DFT results

r2SCAN run on TaVO5 (Pnma) finished: volume per atom = 16.4 A^3/atom; vs experiment: volume = 16.19 Å³/atom (diffraction)
r2SCAN run on Ba(BH4)I (R3m) finished: volume per atom = 18.3 A^3/atom
r2SCAN, averaged at 300 K run on In₂S₂Se₂Zn (C2, No. 5) finished: average hole effective mass = 0.51 m₀
rev-vdW-DF2 run on Ba₃GeS₄Se (R3m, No. 160) finished: volume per atom = 29.6 A^3/atom
HSE06 run on calcium lanthanum gallium oxide (CaLaGaO₄) (Pnma, No. 62) finished: calculated energy band gap = 5.14 eV
r2SCAN run on CsHSrTe (P-6m2, No. 187) finished: density ρ = 4.16 g/cm3, signed distance to the hull of all other phases (positive above) = 131 meV per atom, cohesive energy = 2.86 eV/atom
r2SCAN+rVV10 run on SbSiZr (P4/nmm, No. 129) finished: formation enthalpy = -0.66 eV/atom
r2SCAN+rVV10 run on NaVO₃·H₂O (P1, No. 1) finished: calculated direct band gap = 3.09 eV
HSE06 run on PbZr(AsO4)2 (I-4) finished: calculated energy band gap = 3.51 eV
rev-vdW-DF2 run on PbY2Br4Cl4 (C2/m) finished: net spin moment = 0.00 μB per atom
r2SCAN, of the electrons alone, at long wavelengths run on GeO₄Zr (Cmmm, No. 65) finished: optical index n = 2.119, optical anisotropy Δn = 0.128
r2SCAN run on NiPb (P63/mmc) finished: density ρ = 11.83 g/cm3, signed distance to the hull of all other phases (positive above) = 72 meV per atom, cohesive energy = 3.66 eV/atom, total density of states (TDOS) at E_F = 0.52 per eV per atom
r2SCAN run on calcium rhodium phosphide (Ca₂Rh₃P) (R-3m, No. 166) finished: volume per atom = 16.7 A^3/atom
r2SCAN+rVV10 run on actinium bromide (AcBr₃) (P6₃/m, No. 176) finished: highest Γ-point phonon frequency without LO–TO splitting = 155 cm⁻¹, position of the strongest Raman peak between 120 and 400 cm⁻¹ = 126 cm⁻¹, Raman efficiency of the most intense line between 120 and 400 cm⁻¹ = 95.8 10⁻⁹ per cm and steradian, total Raman scattering efficiency in the 120–400 cm⁻¹ range (excluding LO modes) = 148.7 10⁻⁹ per cm and steradian, Raman area ratio A_peak/A_total (strongest peak within 120–400 cm⁻¹ over full spectrum) = 36 %
r2SCAN run on rubidium indium chromium bromide (Rb₂InCrBr₆) (P-1, No. 2) finished: calculated energy band gap = 1.09 eV
r2SCAN run on K2MgPd2 (P4/nmm) finished: flat-surface absorptance averaged over the solar spectrum = 37 %, −ε_1/ε_2 at 633 nm = 0.86, reflectivity at 633 nm = 56 %, visible light transmittance of a film 10 nm thick = 63 %, difference in reflectivity between polarization directions at a wavelength of 633 nm = 5 points, median-to-maximum ratio of the plasma frequencies along the three principal axes = 1
r2SCAN run on Au2Be2Pb (I4/mmm) finished: volume per atom = 17.2 A^3/atom
r2SCAN run on rhenium technetium silicide (Re₂TcSi₂) (I4/mmm, No. 139) finished: net spin moment = 0.00 μB per atom
r2SCAN with independent particles and HSE06's gap, at long wavelengths run on KO₂Sb (C2/c, No. 15), gap: HSE06, wavelength: 589, thickness: 500 finished: long-wavelength refractive index (IPA) = 1.95, static birefringence Δn (IPA) = 0.191
PBEsol run on BCl₃H₄Li₄ (P31c, No. 159) finished: density ρ = 1.50 g/cm3
HSE06 run on Al₂Ge₂O₇ (C2/m, No. 12) finished: calculated energy band gap = 5.02 eV
r2SCAN run on holmium copper tin chloride (HoCuSnCl₆) (P3, No. 143) finished: hydrostatic piezoelectric coefficient d_h = 38.0 pC/N, maximum shear piezoelectric coefficient = 56.1 pC/N, highest piezoelectric coupling k² for thickness-shear vibration = 10.5 %
r2SCAN with spin-orbit coupling run on SSeTa (R3m, No. 160) finished: r2SCAN mean spin splitting at E_F = 205 meV
r2SCAN run on barium holmium copper oxide (BaHoCu₂O₅) (P4/mmm, No. 123) finished: density ρ = 7.65 g/cm3, signed distance to the hull of all other phases (positive above) = 22 meV per atom, total density of states (TDOS) at E_F = 0.04 per eV per atom